When AlIn2N4Y in P3m1 ((0001) in-plane biaxial strain of +2.25%, no out-of-plane cell relaxation) is calculated with PBE, the average nearest-neighbour interatomic distance is 2.113 Å, the d_min(In–first shell) is 2.197 Å and the longest In bond length in the first coordination shell is 2.239 Å.
When aluminum antimonide (AlSb) (same cell size and shape as GaSb) is calculated with PBEsol, the Poisson's ratio (Voigt–Reuss–Hill average) is 0.296, the longitudinal sound velocity vl (polycrystalline) is 4.784 km s⁻¹, the speed of sound (shear waves, polycrystal) is 2.576 km s⁻¹ and the Debye temperature ΘD from the average sound velocity is 280.2 K. As measured, unstrained AlSb (F-43m) has a Poisson's ratio of 0.268 (isotropic average of measured elastic constants), a longitudinal speed of sound of 4.85 km/s (298 K), a transverse speed of sound of 2.84 km/s and a Debye temperature of 292 K.
We ran PET-OMat-S (machine-learned potential) on Bi2Ni3Sn2 in Cm (uniaxial strain ε = +2% along [100]) and found that its cell volume per atom is 20 Å3/atom.
We ran PET-OMat-S (machine-learned potential) on C3Si2Zr in I-4m2 (remark: without LO-TO splitting) and found that its highest phonon wavenumber at q = 0 (without LO–TO splitting) is 784 cm^-1.
When TaNbS4 in P-6m2 (+1.6% biaxial strain in the (0001) plane) is calculated with rVV10, the mean density of states in a window of roughly ±0.2 eV centred on EF is 0.912 states/eV per atom, the strain-induced change in total energy is 7.341 meV per atom and the mean in-plane stress (negative in compression) is 3.504 GPa.
We ran PBEsol on LaCu2In in Fm-3m (-4.5% uniaxial strain along [111], other dimensions held) and found that its lowest zone-center optical phonon frequency (negative if imaginary) is 89.17 cm^-1.
When GeN4Si2 in Pm (-3% biaxial strain parallel to (100)) is calculated with RPBE, the electron effective mass is 0.44 m₀.
When a sheet of SnSTe (-0.5% biaxial strain in its plane) is calculated with PBE, the average nearest-neighbour interatomic distance is 2.726 Å, the thickness d from the bottommost to the topmost atom is 10.60 Å, the d_min(Sn–first shell) is 2.604 Å and the longest Sn bond length in the first coordination shell is 2.950 Å.